## MnCoCdSi (P4mm)
PET-OMat-S (machine-learned potential) results
volume: 13.5 Å³ per atom

## Pt2SeS (P4/mmm)
r2SCAN meta-GGA results
volume: 17.0 Å³ per atom

## InCoF$_6$ (R-3)
r2SCAN meta-GGA results
volume: 12.9 Å³ per atom

## MnGa$_4$ (Im-3m), -1% biaxial strain in the (110) plane
DFT (PBEsol) results
remark: not the ground state
volume: 16.5 Å³ per atom

## C$_{34}$H$_{42}$N$_6$NiS$_4$ (P-1), at 1.5 GPa
r2SCAN+D3(BJ) results
volume: 9.0 Å³ per atom
experiment: C34H42N6NiS4 (P-1) at ambient pressure: volume = 10.96 Å³/atom (296 K, diffraction)

## Ag$_2$Cu$_2$Al (Imm2), -2% uniaxial strain along [100]
DFT (PBEsol) results
volume: 14.2 Å³ per atom

## tetragonal AsCsP2Zn4 (P4/mmm, no. 123)
PET-OMat-S (machine-learned potential) results
volume: 22.9 Å³ per atom

## RuCo$_4$NiGa$_2$ (R-3m)
DFT (PBEsol) results
volume: 11.5 Å³ per atom